HSE06 run on InGa2N3 [Cmc21] finished: computed min. direct gap = 2.19 eV, crystal density = 6.52 g/cm3, energy above the convex hull of competing phases = 38 meV atom⁻¹
HSE06+D3 run on MoSe7F48 [R-3, #148] finished: volume per atom = 14.7 Å³/atom
r2SCAN with independent particles and HSE06's gap, at long wavelengths run on MgCd4Se5 [I-4, #82], gap: HSE06, wavelength: 589, thickness: 500 finished: zero-frequency IPA refractive index n(0) = 2.38, independent-particle birefringence Δn in the long-wavelength limit = 0.001
r2SCAN+rVV10 run on Cu2HgSnSe2S2 [C2], neutral Cu vacancy finished: change in net spin moment caused by a single vacancy = 0.00 μB
r2SCAN+rVV10 run on CaSe [F-43m] finished: bulk elastic modulus = 36 GPa; vs experiment: CaSe (Fm-3m): bulk modulus 51 GPa
a hydrogen-like model (on r2SCAN+rVV10's band mass) run on AgCu3In4Te8 [P1, #1], F in an interstitial position (remark: a hydrogen-like estimate) finished: acceptor ionization energy ΔEA from the valence band edge = 0.04 eV, ionisation energy of the defect's deepest level with respect to the closer band edge = 0.04 eV
r²SCAN run on SrAg6Sn2 [P4/mmm, #123] finished: net spin moment = 0.00 μB per atom
r2SCAN+rVV10 run on Li2CdSnSe4 [Pna2_1, #33] finished: net spin moment = 0.00 μB per atom
r²SCAN run on Dy2PdGe [P2_1/m, #11] finished: E_form = -0.99 eV per atom
HSE06 run on Sr2Fe2O5 [Fmmm, #69] finished: E_form = -2.30 eV per atom; vs experiment: Sr2Fe2O5 (Ima2): formation enthalpy -509.6 kcal/mol (298 K)
r2SCAN+rVV10 run on CsMgCl3 [P63/mmc], (21-30) surface finished: specific surface energy = 0.27 J m⁻²
r2SCANh run on Ag8GaRh7S16 [C2/m, #12] finished: volume per atom = 19.3 Å³/atom
r²SCAN run on Sr4Zn3Ga [Pmm2, #25] finished: volume per atom = 31.2 Å³/atom
r²SCAN run on Ni5InAl4 [P4/mmm, #123], (001) slab (remark: on (001), next to In) finished: dissociative adsorption barrier of gas-phase H2 (r2SCAN) = 0.675 eV, EFS(H2 dissociation, adjacent fragments, r²SCAN) = -0.05 eV, r2SCAN transition-state energy for H2 dissociation = 0.67 eV
r²SCAN run on La8Ag7AuO16 [P-1, #2], (11-3) slab finished: specific surface energy = 0.57 J m⁻²
HSE06 run on chalcopyrite ZnSnSb2 finished: computed min. direct gap = 0.58 eV, bandgap calculated with spin–orbit coupling (SOC) = 0.33 eV; vs experiment: band gap 0.4 eV (chalcopyrite), band gap 0.4 eV